Calculated properties

crystal; symmetry; case; lab value; method; remark; result
BaIBr; F-43m; -; -; HSE06+D3; -; "maximum zone-centre phonon frequency ω_max of the modelled cell 101.6 cm-1; ΔH_mix relative to BaI₂ (Fm3̄m) and BaBr₂ (Fm3̄m) 27.52 meV/atom"
η-manganese(II) nitride; -; +3% biaxial strain in the (001) plane; unstrained Mn3N2 (I4/mmm): ordered moment 3.4 μB (for Mn, 11 K, neutron powder diffraction); r2SCAN+rVV10; -; "N(E) within ~0.4 eV of E_F 0.270 states/eV per atom; highest spin moment of any atom 3.615 μB; E_strain 17.78 meV/atom; mean in-plane stress (negative in compression) 8.749 GPa"
Zn₂Hg₂SeTe₃; P3m1, No. 156; -2.4% biaxial strain in the (10-10) plane, other dimensions held; -; DFT-PBEsol; without LO-TO splitting; top zone-centre optical mode 201 cm-1
LaVO4; P2/c; on the lattice of LaTaO4; -; WC; -; calculated E_g (direct) 2.086 eV
BaSrSe₂O₈; P3̄m1, No. 164; -; -; DFT-PBEsol; doubtful; hole conductivity effective mass (directional harmonic mean) 2.874 m_e
Mo₅NbRh₂; P4̄m2, No. 115; -; -; r2SCAN+SOC; -; cell volume per atom 15.5 Å3/atom
2H-SiC; P63mc; +0.5% uniaxial strain along [11-20]; unstrained SiC (P63mc): volume 10.34 Å³/atom (diffraction); PET-MAD-S 1.6 (machine-learned potential); -; cell volume per atom 10.4 Å3/atom
ordered AlP₀.₇₅As₀.₂₅; P4̄m2, No. 115; -; -; GFN1-xTB (tight binding); -; incompressibility 69 GPa
ordered Ta₀.₅Nb₀.₅As₂; Cm, No. 8; +1.5% uniaxial strain along [001]; -; HISS+SOC; -; cell volume per atom 17.8 Å3/atom
Nb6VPt; Pm-3; -; -; BLYP; -; N(E) within ~0.2 eV of E_F 1.457 states/eV per atom
BiNbO4; C2/c; +2% biaxial strain in the (001) plane, other dimensions held; BiNbO4 (P-1): optical gap 3.36 eV (at an unstated temperature, by diffuse reflectance, on a polycrystal); vdW-DF-cx; -; calculated E_g (direct) 2.812 eV
Fe₂RuGa₃; P4/mmm, No. 123; -; -; hybrid DFT (HSE06); doubtful: it relaxed to a cell whose proportions differ from the given one's by over 8%; calculated E_gap 0.00 eV